Computed values

At the AM05 level, CsMgAgS₂ (Cmme) (biaxially strained by +3% in the (010) plane) shows an energy relative to the unstrained cell of 7.040 meV/atom and a mean in-plane stress, positive in tension of 1.304 GPa.

At the optB88-vdW level, CsCl-type LaCd shows a volume of 30.0 Å³/atom. Experiment gives LaCd (Pm-3m) a volume of 29.66 Å³/atom (diffraction).